{"formula": "Hf2FeSi", "sg": "Pmmn, No. 59", "xc": "MACE-MPA-0 (machine-learned potential)", "G_VRH [GPa]": 60.58, "Young's modulus E in the Hill approximation [GPa]": 158.2, "relative total energy (Cmcm phase taken as zero) [meV atom⁻¹]": -14.51, "Poisson's ratio (Voigt–Reuss–Hill average)": 0.306, "polycrystalline P-wave velocity [km/s]": 4.450, "transverse elastic wave velocity in the polycrystal [km/s]": 2.353}
{"formula": "CaPt2Au4", "sg": "I4/mmm, No. 139", "xc": "rev-vdW-DF2", "electronic DOS in a window of about ±0.2 eV centered on the Fermi energy [states/eV per atom]": 0.411}
{"formula": "V3GaC", "sg": "Pm-3m, No. 221", "xc": "PBEsol", "wavenumber of the lowest-lying optical phonon at the Brillouin zone centre (negative if imaginary) [cm^-1]": 183.0}
{"formula": "Cu3BiSe4", "sg": "I-42m", "xc": "PET-OMat-S (machine-learned potential)", "formation energy [eV per atom]": -0.19}
{"formula": "UIr3B2", "sg": "P6/mmm, No. 191", "case": "+1% strain applied along the [0001] axis", "xc": "PET-OMat-S (machine-learned potential)", "wavenumber of the lowest-lying optical phonon at the Brillouin zone centre (negative if imaginary) [cm^-1]": 59.40}
{"formula": "Ga4Al4Se7S", "sg": "P3m1", "case": "+3% biaxial strain in the (0001) plane", "xc": "HISS", "computed lowest direct bandgap [eV]": 1.609}
{"formula": "CsSbTe2", "sg": "R3m, No. 160", "case": "shear strain of +1.2% between the [0001] and [11-20] directions", "xc": "PBEsol", "remark": "doubtful", "hole conductivity effective mass (directional harmonic mean) [m_0]": 1.353}
{"formula": "K3InF6", "sg": "I4/m", "xc": "PBEsol", "CBM effective mass [m_0]": 0.60}
{"formula": "VAu4", "sg": "C2/m, No. 12", "case": "shear strain of +3.6% between the [010] and [100] directions", "xc": "PBEsol+SOC", "electronic DOS in a window of about ±0.4 eV centered on the Fermi energy [states/eV per atom]": 0.780, "maximum site-projected spin moment [μ_B]": 2.004, "largest single-atom μ_orb (magnitude) [μ_B]": 0.075, "observed": "unstrained VAu4 (I4/m): ordered moment = 1 μB (for V, pulsed-field magnetization)"}
{"formula": "ScFeC2", "sg": "Amm2, No. 38", "xc": "PBEsol+SOC", "magnetization M [Bohr magnetons per atom]": 0.21}
{"formula": "C14H8O2", "sg": "P2_1/c, No. 14", "case": "P = 1.5 GPa", "xc": "rVV10", "computed energy band gap [eV]": 1.79}
{"formula": "In3GaTe2S2", "sg": "F222", "case": "at 4.5 GPa", "xc": "r2SCAN", "remark": "doubtful: the k-mesh, or the interpolation on it, may be too coarse", "relative change in volume ΔV/V_0 [%]": -13.90}